DFT results

We ran PBEsol on chalcopyrite silver indium diselenide (I$\bar{4}$2d) (+1% biaxial strain parallel to (001)) and found that its (001) out-of-plane strain is -1.511 %.
We ran PBEsol on trigonal magnesium germanium nitride (P3m1) (+0.8% biaxial strain parallel to (0001)) (remark: doubtful: the gap is so narrow that the bands may be crossed or inverted) and found that its theoretical E$_g$ is 0.11 eV. As measured, MgGeN2 (Pna21) has a band gap of 4.28 eV (film, optical transmittance).
When rhombohedral GeNb$_2$O$_6$ (R3) is calculated with PBEsol, the ρ is 4.885 g cm⁻³, the average nearest-neighbour interatomic distance is 1.904 Å, the cell parameter a is 10.45 Å, the c is 11.47 Å and the d$_{avg}$ (Ge site to first-shell neighbours) is 2.559 Å.
When orthorhombic NbTaP$_2$ (Imm2) (-2% biaxial strain parallel to (001)) is calculated with PBE, the longest Ta bond length in the first coordination shell is 2.528 Å and the (001) out-of-plane strain is 2.036 %.